1. Ta2V3Al (R-3m, no. 166): r2SCAN unit cell dimension a 4.907 angstrom, c-axis lattice parameter 13.00 angstrom, ρ 9.956 g/cm^3, average nearest-neighbour interatomic distance 2.620 angstrom, Ta–neighbour distance averaged over the 16 closest atoms 2.989 angstrom
2. CaMg2As2 (P-3m1, no. 164): r2SCAN unit cell dimension a 4.345 angstrom, c-axis lattice parameter 7.122 angstrom, ρ 3.401 g/cm^3, average nearest-neighbour interatomic distance 2.728 angstrom, Ca–neighbour distance averaged over the 6 closest atoms 3.082 angstrom; vs experimental value: a = 4.34, c = 7.13 Å (CaAl2Si2 type, trigonal, literature diffraction), density 3.4 g/cm³ (Al2CaSi2 type, X-ray density)
3. Na (Im-3m), -1.5% biaxial strain in the (111) plane: r2SCAN unit cell dimension a 4.200 angstrom, average nearest-neighbour interatomic distance 3.615 angstrom, shortest bond length from Na to its first coordination sphere 3.615 angstrom; vs experimental value: unstrained Na (cI2, Im-3m): a = 4.291 Å
4. SiSSe (C2/m, no. 12), at p = 1 GPa: HSE06+D3 unit cell dimension a 11.32 angstrom, unit-cell parameter b 5.654 angstrom, c-axis lattice parameter 5.473 angstrom, ρ 3.007 g/cm^3, average nearest-neighbour interatomic distance 2.172 angstrom, shortest bond length from Si to its first coordination sphere 2.125 angstrom; vs experimental value: SiSSe (phase not stated) at ambient pressure: density 2.63 g/cm³ (orthorhombic, shock-synthesised)